First-principles data

Ga substituting for Mg in akimotoite (MgSiO3) [R-3] (1 in 14) was studied in DFT (PBEsol) (remark: doubtful: the cell isn't fully relaxed), where its calculated widest gap near the Fermi level equals 3.977 eV and its calculated gap between filled and empty levels equals 0.340 eV. In experiments on undoped MgSiO3 (enstatite, Pbca), the band gap is 8.8 eV (300 K, normal-incidence specular reflectance).
KO6Ti3 [P2_1/m] was studied in DFT (r2SCAN), where its lattice constant a equals 9.373 Å, its lattice constant b equals 2.937 Å, its lattice constant c equals 9.388 Å, its density equals 3.850 g/cm³, its mean distance to the nearest neighbour equals 1.997 Å and its β of the conventional cell equals 111.5 °.
Within DFT (PBEsol), the Ni2Si2Tb(100) surface [I4/mmm] (5.9 Å film) is found to have a work function of 4.11 eV.
Within MACE-MPA-0 (machine-learned potential), Fe8Ga [I4/mmm] is found to have a lowest optical phonon at the zone centre (negative if imaginary) of 120.2 cm⁻¹.
Within rev-vdW-DF2, a two-dimensional (2D) nanosheet of ordered HfS1.75Se0.25 [Cm] (2 layers) (remark: doubtful) is found to have an ionization potential of 6.41 eV.
A neutral Ba vacancy in BaSi [Pnma] (32-atom cell, Si-rich) was studied in DFT (r2SCAN), where its defect formation energy equals 1.06 eV.
Within DFT (r2SCAN), the BaMgO2(001) surface [Pnma] (6.0 Å film) is found to have an ionization potential of 4.85 eV.
A slab cut parallel to the (110) plane of AgHfMgZr (about 9 Å thick) was studied in DFT (PBEsol), where its lattice constant a equals 4.457 Å, its lattice constant b equals 8.202 Å, its mean distance to the nearest neighbour equals 2.861 Å and its height between the outermost atoms equals 6.787 Å.
chalcopyrite zinc tin arsenide was studied in DFT (PBEsol), where its bulk modulus equals 62 GPa.
Within vdW-DF2, a neutral tellurium vacancy (V_Te) (next to 3 Cd and 1 Mg) in ordered Mg0.25Cd0.5Hg0.25Te [Pm] (32-atom cell, from the pure elements) (remark: doubtful: it includes the strain energy of another functional's geometry) is found to have a defect formation energy of 1.56 eV.
A neutral niobium vacancy (V_Nb) in ordered Hf0.5Ti2.5NbN4 [I4/mmm] (32-atom cell) was studied in r²SCAN+SOC, where its density of states within about 0.4 eV of the Fermi level equals 0.402 states/eV per atom.
Within HSE03, a two-dimensional (2D) nanosheet of ordered ZrS1.5Se0.5 [C2/m] (1 layer) is found to have an ionization potential of 6.58 eV. Experimentally, ZrS1.5Se0.5 (alloy, P-3m1) has an ionisation energy of 6.74 eV ((001) face, photoemission threshold).
The (110) surface of Ti2RuNiSb2 [I-42d] (10.6 Å film) was studied in r²SCAN+rVV10, where its surface energy equals 1.95 J/m².
Within DFT (PBEsol), the orthorhombic gadolinium nickelate(100) surface (10.9 Å film) is found to have a mean distance to the nearest neighbour of 1.963 Å, a distance between the film's outermost nuclei of 10.02 Å and a shortest distance between two atoms of 1.824 Å.
Within DFT (PBEsol), MgRhRuSi [F-43m] is found to have a volume of 13.0 Å³ per atom.
the GePdTi(11-20) surface [P6_3mc] (8.4 Å film) was studied in DFT (PBEsol), where its calculated band gap equals 0.00 eV.
Cadmium substituting for aluminum (Cd_Al) in AgAlPdPt [P4mm] (1 in 8) was studied in DFT (PBEsol), where its substitution energy equals 2.12 eV.
Within PBEsol+DMFT, L12 Fe3Ga [Pm-3m] is found to have a largest lasting moment of a d shell in the paramagnet of 1.652 μB and a largest instantaneous moment of a d shell of 2.257 μB.
Barium substituting for titanium (Ba_Ti) in 1T-titanium disulfide [P-3m1] (25% Ba) was studied in HSE06+D3(BJ), where its calculated widest gap near the Fermi level equals 0.515 eV and its calculated gap between filled and empty levels equals 0.515 eV. In the lab, undoped TiS2 (CdI2 type, P-3m1) shows a band gap of 0.3 eV (single crystal).
AlIrRuTi [F-43m] was studied in r²SCAN+SOC, where its calculated smallest direct gap equals 0.505 eV.
Al2Au3 [Pnma] was studied in PET-OMat-S (machine-learned potential), where its volume equals 18.2 Å³ per atom.
Mg2Rh3Si [Cmmm] was studied in optB88-vdW (remark: doubtful: it includes the strain energy of another functional's geometry), where its energy of formation equals -0.45 eV per atom.
Rhodium substituting for arsenic (Rh_As) in AsCu3S4 [I-42m] (1 in 4) was studied in WC (remark: doubtful: it includes the strain energy of another functional's geometry), where its substitution energy equals -0.37 eV.
Al2S2Se [C2/m] was studied in rev-vdW-DF2, where its energy of formation equals -1.07 eV per atom.